Simulation summary

PET-OMat-S (machine-learned potential) predicts that HfTiN2 (C2/m) has a volume of 10.8 Å³ per atom. DFT-LDA predicts that ordered W0.5Mo0.5STe (#187) (under uniaxial strain of -1% in the [0001] direction) has a volume of 19.9 Å³ per atom. DFT (r2SCAN) gives ordered CsGe0.5Sn0.5BrCl2 (#139) a hole mass (harmonic mean over directions) of 0.079 m_e. r2SCAN+rVV10 gives β-WB (under uniaxial strain of +1.5% in the [001] direction) a calculated band gap of 0.00 eV. Experiment gives unstrained WB (Cmcm) a band gap of 0 eV (a metal, no gap). DFT (PBE) predicts that ordered In0.5GaAl0.5O3 (#146) (uniaxial [1-100] strain of -4.5%, laterally clamped) has an energy relative to the unstrained cell of 24.98 meV/atom and a uniaxial stress, positive in tension of -17.21 GPa. DFT (PBE) predicts that KLaTa2O6 (#123) has a volume of 13.3 Å³ per atom. DFT (PBEsol) gives an isolated sheet of ordered Mg0.5Cd0.5Cl2 (-0.75% equibiaxial in-plane strain) an energy relative to the unstrained cell of 0.896 meV/atom and a mean in-plane stress, positive in tension of -0.346 N/m. DFT (PBEsol) predicts that Sc4TiN4P (#8) has a lattice constant a of 10.70 Å, a lattice constant b of 3.183 Å, a lattice constant c of 8.129 Å, a density of 4.311 g/cm³, a mean distance to the nearest neighbour of 2.161 Å and a β of the conventional cell of 118.9 °. DFT (PBE) gives W3Ta5 (#10) a density of states within about 0.2 eV of the Fermi level of 0.796 states/eV per atom. vdW-DF-cx predicts that MoW6Co (#187) has a net magnetic moment of 0.05 μB per atom. DFT (PBEsol) gives MgMn4S6 (#148) (-2.4% equibiaxial strain in (0001)) a strain normal to the (0001) plane of 0.544 %. DFT (PBE) gives TiW2MoS8 (#25) (remark: doubtful: it includes the strain energy of another functional's geometry) a formation energy of -0.92 eV per atom.